Volume, by material and method

C6H6BrNO (P21/c)
- calculated, r²SCAN+rVV10: 10.25 Å³/atom
- lab: 10.96 Å³/atom (294 K, diffraction)

K3NaMo2O8 (C2/c)
- calculated, DFT (r2SCAN): 16.94 Å³/atom
- calculated, r²SCAN+rVV10: 16.42 Å³/atom
- lab: 17.14 Å³/atom (290 K, diffraction)

Yb3GeO (Pnma)
- calculated, DFT (r2SCAN): 20.31 Å³/atom
- calculated, r²SCAN+rVV10: 19.95 Å³/atom
- lab: 21.44 Å³/atom (diffraction)

Fe(SCN)2 (C2/m)
- calculated, DFT (r2SCAN): 17.33 Å³/atom
- calculated, r²SCAN+rVV10: 16.41 Å³/atom
- calculated, rev-vdW-DF2: 16.11 Å³/atom
- lab: 16.92 Å³/atom (10 K, diffraction)

C12H8Br2S (Pc)
- calculated, r²SCAN+rVV10: 12.04 Å³/atom
- lab: 12.43 Å³/atom (100 K, diffraction)

Ba3Zn2As4 (C2/m)
- calculated, DFT (r2SCAN): 28.15 Å³/atom
- calculated, DFT-PBE: 28.71 Å³/atom
- calculated, DFT-PBEsol: 27 Å³/atom
- calculated, r²SCAN+SOC: 28.14 Å³/atom
- calculated, hybrid DFT (HSE06): 28.2 Å³/atom
- lab: 28.08 Å³/atom (296 K, diffraction)

β-AlF3
- calculated, DFT (r2SCAN): 12.2 Å³/atom
- calculated, PET-MAD-S 1.6 (machine-learned potential): 12.2 Å³/atom
- calculated, DFT-PBE: 12.94 Å³/atom
- lab: 12.36 Å³/atom (diffraction)

chalcopyrite AgGaSe2
- calculated, hybrid DFT (HSE06): 25.13 Å³/atom
- calculated, DFT (r2SCAN): 24.87 Å³/atom
- calculated, DFT-PBEsol: 24.3 Å³/atom
- calculated, DFT (LDA): 23.77 Å³/atom
- calculated, DFT-PBE: 25.76 Å³/atom
- lab: 24.42 Å³/atom (diffraction)
- lab: 24.26 Å³/atom (diffraction)